We ran TPSS on a sheet of orthorhombic GeS (Pnma) (4 layers) and found that its theoretical Eg^dir is 1.440 eV. Experiment gives bulk GeS (Pnma) a smallest direct gap of 1.6 eV (single crystal, room-temperature absorption).
We ran DFT-HSE06 on a (001)-oriented TiGe2O6 surface (C2) (t_film = 5.9 Å) and found that its theoretical Eg^dir is 4.509 eV.
When In2SeS (P3m1) is calculated with PBE+D3(BJ), the theoretical Eg^dir is 0.518 eV.
When the (110) surface of cubic SrF2 (Fm-3m) (6.1 Å film) is calculated with HSE06@PBE, the theoretical Eg^dir is 7.231 eV.
We ran PBE+U on VTlO3 (Pbcm) and found that its theoretical Eg^dir is 3.025 eV.
When a (010) thin film of ZrSiN2F2 (slab thickness of about 7 Å, indexed in the ordered cell, F atoms nearest the surface replaced with Br) is calculated with HSE06@PBE, the theoretical Eg^dir is 4.291 eV.
We ran HSE06@PBE on a (10-10)-oriented ordered Ge0.75Si0.25 surface (P63mc) (6.9 Å film with H-terminated surfaces) and found that its theoretical Eg^dir is 1.729 eV.
We ran PBE+D3 on a (110) thin film of ZnSe (slab thickness of about 12 Å) and found that its theoretical Eg^dir is 1.826 eV.
We ran HSE06@PBE on Sb2SSeTe (R3m) and found that its theoretical Eg^dir is 0.647 eV.
We ran DFT-r2SCAN on the (010) surface of Al3P2As (Imm2) (17.8 Å film) and found that its theoretical Eg^dir is 1.884 eV.
We ran DFT-PBEsol on a 2D sheet of HfSSe (P2/m) (1-layer-thick film) and found that its theoretical Eg^dir is 0.598 eV.
We ran HSE06@PBE on a 2D sheet of As2S3 (P21/c) (1-layer-thick film) and found that its theoretical Eg^dir is 3.134 eV. In the lab, bulk As2S3 (phase not stated) shows a smallest direct gap of 2.9 eV (single crystal, 10 K, strong direct-transition edge, optical absorption).